Simulation summary

GGA-PBEsol predicts that TaNb3TiN5 [No. 156] (remark: without LO-TO splitting) has a top optical phonon of 634 cm-1.
GGA-PBEsol predicts that AuAgCl6 [P312] (+3.38% shear strain between [0001] and [1-100]) (remark: without LO-TO splitting) has a top optical phonon of 302 cm-1.
r²SCAN gives Au3TaSe4 [No. 215] (remark: without LO-TO splitting) a top optical phonon of 236 cm-1.
r²SCAN predicts that Ca3Ga2O6 [No. 139] (at 6 GPa) (remark: without LO-TO splitting) has a top optical phonon of 733 cm-1.
PET-OMat-S (machine-learned potential) predicts that MgNb2Ru3 [P4/mmm] (remark: without LO-TO splitting) has a top optical phonon of 335 cm-1.
GGA-PBEsol gives Zr4Mo4Al3Ga [Amm2] (+2.4% biaxial strain in the (001) plane) (remark: without LO-TO splitting) a top optical phonon of 347 cm-1.
r²SCAN gives Cs2MgI2Cl2 [No. 139] (-1.5% uniaxial strain along [100]) (remark: without LO-TO splitting) a top optical phonon of 216 cm-1.
GGA-PBEsol gives Ta3Cr2 [I4/mmm] (on the lattice of Ta3Mo2) (remark: without LO-TO splitting) a top optical phonon of 231 cm-1.
rVV10 gives PbZnSSe [No. 186] (remark: without LO-TO splitting) a top optical phonon of 234 cm-1.
r²SCAN predicts that CuInGeS4 [No. 82] (+1% biaxial strain in the (100) plane) (remark: without LO-TO splitting) has a top optical phonon of 378 cm-1.
GGA-PBEsol gives Sc4Zr2Bi2ON [No. 139] (remark: without LO-TO splitting) a top optical phonon of 472 cm-1.
r²SCAN predicts that Mg2HgZn3Se6 [P3m1] (remark: without LO-TO splitting) has a top optical phonon of 329 cm-1.
r²SCAN+D3(BJ) predicts that Sn2S3Te [P-3m1] (+0.5% biaxial strain in the (0001) plane) (remark: without LO-TO splitting) has a top optical phonon of 310 cm-1.
r²SCAN gives wurtzite CdO (+4.5% biaxial strain in the (10-10) plane, other dimensions held) (remark: without LO-TO splitting) a top optical phonon of 403 cm-1. Measurements on unstrained CdO (rocksalt, Fm-3m) find a highest zone-centre phonon of 262 cm⁻¹ (infrared measurements).
PET-OMAD-S (machine-learned potential) predicts that Mo2GaC [No. 187] (remark: without LO-TO splitting) has a top optical phonon of 662 cm-1.
SevenNet-l3i5 (machine-learned potential) predicts that Ca4Ag3AuSb4 [No. 44] (remark: without LO-TO splitting) has a top optical phonon of 168 cm-1.